Calculated properties

Calculations on monoclinic RbFrSeS₃ (space group Cm) with PBEsol yield a formation enthalpy of -0.59 eV atom⁻¹.
With SCAN, we obtain for rhombohedral ZnNa₄As₂ (space group R3̄m) (remark: doubtful: it includes the strain energy of another functional's geometry) a formation enthalpy of -0.51 eV atom⁻¹.
Calculations on cubic ordered Hf₀.₇₅Zr₀.₂₅RuSb (space group P4̄3m) with PET-MAD-S 1.6 (machine-learned potential) yield a formation enthalpy of -0.61 eV atom⁻¹.
Calculations on BaRuGa3 (space group I4mm) with r2SCAN yield a formation enthalpy of -0.30 eV atom⁻¹.
Calculations on trigonal AlLaGe₂ (space group P3̄m1) with LDA yield a formation enthalpy of -0.59 eV atom⁻¹.
With r2SCAN+D4, we obtain for In3GaNSb3 (space group R3m) a formation enthalpy of 0.07 eV atom⁻¹.
With r2SCAN+D3(BJ), we obtain for monoclinic ordered Ta₀.₅Nb₀.₅OBr₂I (space group Cm) a formation enthalpy of -1.65 eV atom⁻¹.
Calculations on triclinic InAgTeSe (space group P1) with PBEsol yield a formation enthalpy of -0.24 eV atom⁻¹.
Calculations on hexagonal Zn₃GeAl (space group P6₃mc) with SG4 yield a formation enthalpy of 0.07 eV atom⁻¹.
With r2SCAN+D3(BJ), we obtain for monoclinic C₂BiO₃ (space group C2/m) a formation enthalpy of -0.92 eV atom⁻¹.
With MS1, we obtain for rhombohedral SrRb₂Se₂O₈ (space group R3̄m) a formation enthalpy of -1.65 eV atom⁻¹.
Calculations on Sc3YAl2N6 (space group P-3m1) with PET-OMAD-S (machine-learned potential) yield a formation enthalpy of -1.71 eV atom⁻¹.
With LDA, we obtain for tetragonal CaMgTe₂ (space group P4/mmm) a formation enthalpy of -1.23 eV atom⁻¹.
Calculations on LiLuS2 (space group I41/amd) with LDA yield a formation enthalpy of -1.97 eV atom⁻¹.
Calculations on cubic InAg₄Sr (space group F4̄3m) with HSE06 (remark: doubtful: it includes the strain energy of another functional's geometry) yield a formation enthalpy of -0.22 eV atom⁻¹.
Calculations on cubic NiMoNbTa (space group F4̄3m) with PBEsol yield a formation enthalpy of -0.06 eV atom⁻¹.
With RPA@r2SCAN, we obtain for HfAg2 (space group P6/mmm) a formation enthalpy of 0.08 eV atom⁻¹.
With SevenNet-0 (machine-learned potential), we obtain for HfNbWC2 (space group R3m) a formation enthalpy of -0.49 eV atom⁻¹.
Calculations on rhombohedral TiCaSb₂ (space group R3m) with HSE06 yield a formation enthalpy of -0.72 eV atom⁻¹.
Calculations on tetragonal ordered Hf₄GaSi₀.₅Ge₀.₅ (space group P422) with LDA (remark: doubtful: it includes the strain energy of another functional's geometry) yield a formation enthalpy of -0.59 eV atom⁻¹.
Calculations on orthorhombic Ba₂SiO₄ (space group Fddd) with MS0 yield a formation enthalpy of -3.12 eV atom⁻¹. Experimentally, Ba2SiO4 (Pnma) has a formation enthalpy of -549.03 kcal/mol (298 K).
With rVV10, we obtain for monoclinic ZrSe₃ (space group P2₁/m) a formation enthalpy of -1.03 eV atom⁻¹.
With rVV10, we obtain for trigonal TeBiI (space group P3m1) a formation enthalpy of -0.53 eV atom⁻¹. As measured, TeBiI (P3m1) has a formation enthalpy of -82.58 kJ/mol (298 K, EMF data of Aliev and Babanly 2008).
With HSE06, we obtain for tetragonal GaPt₂Zn (space group I4/mmm) (remark: doubtful: it includes the strain energy of another functional's geometry) a formation enthalpy of -0.74 eV atom⁻¹.
Calculations on chalcopyrite In₀.₅Ga₀.₅P with r2SCAN yield a formation enthalpy of -0.43 eV atom⁻¹.
Calculations on Cu4SnSiS6 (space group Cm) with SevenNet-0+D3(BJ) (machine-learned potential) yield a formation enthalpy of -0.46 eV atom⁻¹.
Calculations on monoclinic ordered In₀.₇₅Ga₀.₂₅P₀.₅As₀.₅ (space group Cm) with SCAN+rVV10 yield a formation enthalpy of -0.31 eV atom⁻¹.
Calculations on hexagonal Cd₃SeC₃ (space group P6̄m2) with vdW-DF3-opt2 yield a formation enthalpy of 0.80 eV atom⁻¹.
Calculations on tetragonal Co₈MoCr (space group P4/m) with BEEF-vdW (remark: doubtful) yield a formation enthalpy of 0.09 eV atom⁻¹.
Calculations on trigonal Si₂Te₃ (space group P3̄1m) with PET-MAD-S 1.6 (machine-learned potential) (remark: doubtful: it includes the strain energy of another functional's geometry) yield a formation enthalpy of -0.02 eV atom⁻¹. Experimentally, Si2Te3 (P-31c) has a formation enthalpy of -18.3 kcal/mol (mass spectrometry of vapour).
Calculations on CaTiPt2Al (space group I-4m2) with LDA yield a formation enthalpy of -0.94 eV atom⁻¹.
Calculations on trigonal ordered Mg₂Si₀.₅Ge₀.₅O₄ (space group P3m1) with SCAN+rVV10 yield a formation enthalpy of -2.87 eV atom⁻¹.